Calculated properties

Compound; Symmetry; Case; Theory; Remark; Result; lab value
tetragonal Au2InPd; I-4m2, #119; -; hybrid DFT (HSE06); -; density of states within about 0.2 eV of the Fermi energy 0.311 states/eV per atom; -
tetragonal TiSiO4 (titanium orthosilicate); I-4, #82; -; SevenNet-0 (machine-learned potential); -; cell volume per atom 20.9 Å³ per atom; -
trigonal CuS2Sc; P3m1, #156; -; r2SCAN+D3(BJ)-ATM; -; "frequency of the lowest Γ-point optical mode (negative values denote imaginary frequencies) 103.5 cm^-1; mean electronic dielectric constant ε∞ 9.416; mean long-wavelength refractive index 3.069"; -
rock salt strontium oxide; Fm-3m, #225; -; rigid-ion Morse (force field); -; cell volume per atom 17.0 Å³ per atom; volume = 17.01 Å³/atom (diffraction)
hexagonal InRbS4Y2; P-6m2, #187; -; DFT (PBEsol); -; calculated lowest direct band-gap energy E_dir 2.068 eV; -
Al4BAs5; R3m; -; GFN1-xTB (tight binding); -; cell volume per atom 20.0 Å³ per atom; -
cubic Br6Cs2SrZn; Fm-3m, #225; -; CAM-B3LYP; -; calculated lowest direct band-gap energy E_dir 6.922 eV; -
In4AsP3; Pm-3m; -2% uniaxial strain along [110]; hybrid DFT (HSE06); doubtful: the k-mesh, or the interpolation on it, may be too coarse; density of states within about 0.2 eV of the Fermi energy 0.350 states/eV per atom; -